Computed values

Cu$_{3}$Ag$_{3}$N$_{2}$ (P$\bar{4}$m2)
functional: GGA-PBE
remark: doubtful
mean high-frequency relative permittivity: 9.849
orientationally averaged refractive index in the long-wavelength limit: 3.138

InScYN$_{3}$ (P3m1), (0001) plane strained biaxially by +3%, remaining dimensions unchanged
functional: r2SCAN meta-GGA
mean high-frequency relative permittivity: 8.569

InSc$_{2}$YN$_{4}$ (I$\bar{4}$m2), +1.5% (001) biaxial strain
functional: r2SCAN meta-GGA
remark: doubtful
mean high-frequency relative permittivity: 8.902
orientationally averaged refractive index in the long-wavelength limit: 2.983

B1 RbH
functional: r2SCAN meta-GGA
mean high-frequency relative permittivity: 2.637
orientationally averaged refractive index in the long-wavelength limit: 1.624
optical birefringence (extraordinary minus ordinary): 0.000

CdKCO$_{3}$F (P$\bar{6}$m2)
functional: PBEsol+D3(BJ)
mean high-frequency relative permittivity: 2.845
orientationally averaged refractive index in the long-wavelength limit: 1.687

CaTiO3 (I4/mcm), on the lattice of SrTiO3
functional: GGA-PBE
mean high-frequency relative permittivity: 6.461
orientationally averaged refractive index in the long-wavelength limit: 2.542
optical birefringence (extraordinary minus ordinary): 0.031
observed: unstrained CaTiO3 (Pnma): electronic permittivity = 6 (from n squared); unstrained CaTiO3 (perovskite, Pnma): refractive index = 2.38 (at 589 nm, mean index), size of the birefringence = 0.017 (at 589 nm)

Mg3ZnO4 (Cmmm)
functional: r2SCAN meta-GGA
mean high-frequency relative permittivity: 3.353

double perovskite MoZnBa$_{2}$O$_{6}$, at 16 gigapascals
functional: GGA-PBE
mean high-frequency relative permittivity: 5.379
orientationally averaged refractive index in the long-wavelength limit: 2.319
optical birefringence (extraordinary minus ordinary): 0.000

zinc-blende CdS (F$\bar{4}$3m)
functional: PBE+D3
remark: doubtful
mean high-frequency relative permittivity: 6.246
orientationally averaged refractive index in the long-wavelength limit: 2.499
observed: electronic permittivity = 5.27 (zincblende), refractive index = 2.5 (hawleyite, at 589 nm)

B4As3Sb (Cm), -1% biaxial strain in the (001) plane
functional: GGA-PBEsol
remark: doubtful
mean high-frequency relative permittivity: 10.33
orientationally averaged refractive index in the long-wavelength limit: 3.214

GaN, +1.5% (0001) biaxial strain
functional: PBEsol+D3(BJ)
mean high-frequency relative permittivity: 6.022
orientationally averaged refractive index in the long-wavelength limit: 2.454
observed: unstrained GaN (P63mc): refractive index = 2.6 (near the band-gap wavelength); unstrained GaN (hexagonal, P63mc): electronic permittivity = 5.35 (298 K)

Zn$_{3}$SeTe$_{2}$ (I$\bar{4}$m2), -1.2% strain applied along the [001] axis
functional: GGA-PBEsol
remark: doubtful
mean high-frequency relative permittivity: 8.674

CaHBr (P6$_{3}$/mmc)
functional: DFT-LDA
mean high-frequency relative permittivity: 4.357

w-BN (P63mc), -3% uniaxial strain along [11-20], other dimensions held
functional: PBE+D3(BJ)
mean high-frequency relative permittivity: 4.588
observed: unstrained BN (F-43m): electronic permittivity = 4.5

RbCl (Fm$\bar{3}$m), lattice parameters set to RbBr values
functional: GGA-PBEsol
mean high-frequency relative permittivity: 2.245
orientationally averaged refractive index in the long-wavelength limit: 1.498
optical birefringence (extraordinary minus ordinary): 0.000
observed: unstrained RbCl (Fm-3m): electronic permittivity = 2.231 (at 589 nm, at sodium D line, not extrapolated to infinite wavelength); unstrained RbCl (cubic, Fm-3m): refractive index = 1.4936 (at 589 nm)

wurtzite AlSb
functional: GGA-PBE
remark: doubtful
mean high-frequency relative permittivity: 11.80
orientationally averaged refractive index in the long-wavelength limit: 3.435
observed: AlSb (F-43m): refractive index = 3.3 (at 2000 nm, at 2 µm wavelength); AlSb (cubic, F-43m): electronic permittivity = 10.2

Be$_{4}$TeO$_{7}$ (F$\bar{4}$3m)
functional: GGA-PBE
mean high-frequency relative permittivity: 3.388
orientationally averaged refractive index in the long-wavelength limit: 1.841
optical birefringence (extraordinary minus ordinary): 0.000

ZnSiN2 (P3m1)
functional: GGA-PBE
remark: doubtful
mean high-frequency relative permittivity: 6.093
orientationally averaged refractive index in the long-wavelength limit: 2.469
observed: ZnSiN2 (Pna21): refractive index = 2.18 (film, at 676.4 nm, in the basal plane, TM guided mode, assumed to be n_y)

HCdSeCl (P6$_{3}$mc)
functional: GGA-PBEsol
mean high-frequency relative permittivity: 4.295
orientationally averaged refractive index in the long-wavelength limit: 2.072

LaSc2S4Br (P4/mmm)
functional: GGA-PBEsol
remark: doubtful
mean high-frequency relative permittivity: 6.164
orientationally averaged refractive index in the long-wavelength limit: 2.483

ZnO
functional: GGA-PBEsol
remark: doubtful
mean high-frequency relative permittivity: 5.713
observed: electronic permittivity = 3.7 (wurtzite, 298 K)

SnScSe$_{2}$I (I$\bar{4}$m2), +3% strain applied along the [001] axis
functional: GGA-PBE
remark: doubtful
mean high-frequency relative permittivity: 11.67
orientationally averaged refractive index in the long-wavelength limit: 3.417

ordered WS$_{1.75}$Se$_{0.25}$ (P3m1), (0001) plane strained biaxially by +2.4%, remaining dimensions unchanged
functional: PBE+D3(BJ)
remark: doubtful
mean high-frequency relative permittivity: 12.02

tetragonal SnBaF4
functional: r2SCAN meta-GGA
mean high-frequency relative permittivity: 3.011
orientationally averaged refractive index in the long-wavelength limit: 1.735
optical birefringence (extraordinary minus ordinary): -0.102

ordered Hg$_{0.25}$Mg$_{0.75}$S$_{0.75}$Se$_{0.25}$ (P3m1)
functional: GGA-PBE
remark: doubtful
mean high-frequency relative permittivity: 5.739
orientationally averaged refractive index in the long-wavelength limit: 2.396

ordered Cd$_{0.5}$Zn$_{0.5}$S$_{0.5}$Se$_{0.5}$ (Pmm2)
functional: GGA-PBEsol
remark: doubtful
mean high-frequency relative permittivity: 7.084
orientationally averaged refractive index in the long-wavelength limit: 2.662

AlInSc$_{4}$N$_{6}$ (C2/m), +1% strain applied along the [001] axis
functional: GGA-PBE
remark: doubtful
mean high-frequency relative permittivity: 9.233
orientationally averaged refractive index in the long-wavelength limit: 3.039

TaInC$_{2}$ (P6$_{3}$mc)
functional: GGA-PBEsol
remark: doubtful
mean high-frequency relative permittivity: 13.35
orientationally averaged refractive index in the long-wavelength limit: 3.654

zinc-blende BeO
functional: DFT-LDA
mean high-frequency relative permittivity: 3.107
orientationally averaged refractive index in the long-wavelength limit: 1.763
optical birefringence (extraordinary minus ordinary): 0.000
observed: BeO (P63mc): electronic permittivity = 2.93 (infrared Lorentz oscillator parameter); BeO (bromellite, P63mc): size of the birefringence = 0.015 (at 589 nm); BeO (hexagonal, P63mc): refractive index = 1.72 (at 589 nm)

ordered AlAs$_{0.8}$Sb$_{0.2}$ (I$\bar{4}$m2), -1% (001) biaxial strain
functional: GGA-PBEsol
remark: doubtful
mean high-frequency relative permittivity: 10.20

NaCl-type KH
functional: GGA-PBE
mean high-frequency relative permittivity: 2.734
orientationally averaged refractive index in the long-wavelength limit: 1.653
optical birefringence (extraordinary minus ordinary): 0.000
observed: refractive index = 1.453 (cubic, at 589 nm)

ordered YSc$_{0.5}$In$_{0.5}$N$_{2}$ (Cm), (001) plane strained biaxially by +2%, remaining dimensions unchanged
functional: GGA-PBEsol
remark: doubtful
mean high-frequency relative permittivity: 9.675
orientationally averaged refractive index in the long-wavelength limit: 3.110